Tl2I3Br in P4/nmm was studied in r2SCAN, of the electrons alone, at long wavelengths, where its birefringence equals 0.956 and its refractive index equals 2.487.

Cs2BeSiS4 in C2 was studied in r2SCAN, of the electrons alone, at long wavelengths, where its birefringence equals 0.164 and its refractive index equals 1.866.

Zn2(TeO3)Br2 in Pccn was studied in r2SCAN, of the electrons alone, at long wavelengths, where its birefringence equals 0.046 and its refractive index equals 1.942.

demicheleite-(Cl) (BiSCl) was studied in r2SCAN, of the electrons alone, at long wavelengths, where its birefringence equals 0.454 and its refractive index equals 2.591.

Within r2SCAN, of the electrons alone, LuSI in Pmmn is found to have a birefringence of 0.245 and a refractive index of 2.137.

Bi2MoO6 (bismuth molybdenum oxide) in Fmm2 was studied in HSE06, of the electrons alone, at long wavelengths, where its birefringence equals 0.087 and its refractive index equals 2.250.

Within r2SCAN, of the electrons alone, at long wavelengths, LaGaSe2 in R-3m is found to have a birefringence of 0.004 and a refractive index of 2.861.

SrCa2Sb2 (strontium calcium antimonide) in P-3m1 was studied in r2SCAN, of the electrons alone, at long wavelengths, where its birefringence equals 0.094 and its refractive index equals 2.654.

Within r2SCAN, of the electrons alone, at long wavelengths, Zr(SCN)2S in P-1 is found to have a birefringence of 0.492 and a refractive index of 2.235.

Within r2SCAN, of the electrons alone, at long wavelengths, CsTlBi2S4 in Pm is found to have a birefringence of 0.457 and a refractive index of 2.931.

PtSeO3 in C2/m was studied in r2SCAN, of the electrons alone, where its birefringence equals 0.389 and its refractive index equals 2.244.

Within r2SCAN, of the electrons alone, at long wavelengths, NaUVO6 (sodium uranium vanadium oxide) in Cmcm is found to have a birefringence of 0.556 and a refractive index of 1.990.

Within r2SCAN, of the electrons alone, at long wavelengths, Ba2ZrSeS3 in Immm is found to have a birefringence of 0.202 and a refractive index of 2.592.

BiTaO4 (bismuth tantalum oxide) in C2/c was studied in HSE06, of the electrons alone, at long wavelengths, where its birefringence equals 0.175 and its refractive index equals 2.257.

Experimentally, LaBO3 (Pnma) has a refractive index of 1.8 (powder, at 589 nm, least principal value, grain immersion in white light). aragonite-type LaBO3 was studied in r2SCAN, of the electrons alone, at long wavelengths, where its birefringence equals 0.102 and its refractive index equals 1.898.

InBO2 in P21 was studied in r2SCAN, of the electrons alone, where its birefringence equals 0.306 and its refractive index equals 2.166.

Within r2SCAN, of the electrons alone, at long wavelengths, rhombohedral perovskite CsGeBr3 is found to have a birefringence of 0.026 and a refractive index of 2.252.

KScSe2 in R-3m was studied in r2SCAN, of the electrons alone, where its birefringence equals 0.443 and its refractive index equals 2.412.

Experiment gives Ga2O3 (R-3c) a refractive index of 2.01 (film, 269 nm, at 633 nm, spectroscopic ellipsometry). Within r2SCAN, of the electrons alone, alpha-Ga2O3 is found to have a birefringence of 0.030 and a refractive index of 1.997.

Within HSE06, of the electrons alone, at long wavelengths, PbLaO2I in Cmcm is found to have a birefringence of 0.111 and a refractive index of 2.200.

Li4MoO5 (lithium molybdenum oxide) in P-1 was studied in HSE06, of the electrons alone, at long wavelengths, where its birefringence equals 0.111 and its refractive index equals 1.933.

Within r2SCAN, of the electrons alone, AlC2O3 in C2/m is found to have a birefringence of 0.386 and a refractive index of 1.742.

Within r2SCAN, of the electrons alone, at long wavelengths, Bi2TeO6 in Cmce is found to have a birefringence of 0.114 and a refractive index of 2.326.

Within r2SCAN, of the electrons alone, at long wavelengths, CsAuSe2 (cesium gold selenide) in P4/mbm is found to have a birefringence of 1.171 and a refractive index of 2.582.

In the lab, NaI (Fm-3m) shows a refractive index of 1.74 (at 1000 nm). NaI (sodium iodide) in F-43m was studied in r2SCAN, of the electrons alone, at long wavelengths, where its birefringence equals 0.000 and its refractive index equals 1.592.

Sb2TeSe2 in P-3m1 was studied in r2SCAN, of the electrons alone, at long wavelengths, where its birefringence equals 1.654 and its refractive index equals 4.743.

Experimentally, Sb2Se3 (amorphous) has a refractive index of 3.285 (at 1550 nm, ellipsometry). Within r2SCAN, of the electrons alone, at long wavelengths, Sb2Se3 in P63mc is found to have a birefringence of 0.558 and a refractive index of 2.938.

Within r2SCAN, of the electrons alone, at long wavelengths, ordered Na0.5Li0.5F in R3m is found to have a birefringence of 0.001 and a refractive index of 1.345.

Within r2SCAN, of the electrons alone, Ti(CN2)2 in Pbcn is found to have a birefringence of 1.170 and a refractive index of 2.651.

NaScSe2 (sodium scandium selenide) in P3m1 was studied in r2SCAN, of the electrons alone, at long wavelengths, where its birefringence equals 0.510 and its refractive index equals 2.384.

SrMg2As2 in P-3m1 was studied in HSE06, of the electrons alone, at long wavelengths, where its birefringence equals 0.019 and its refractive index equals 2.740.

ordered Ga0.5Al0.5F3 in R-3 was studied in r2SCAN, of the electrons alone, at long wavelengths, where its birefringence equals 0.005 and its refractive index equals 1.449.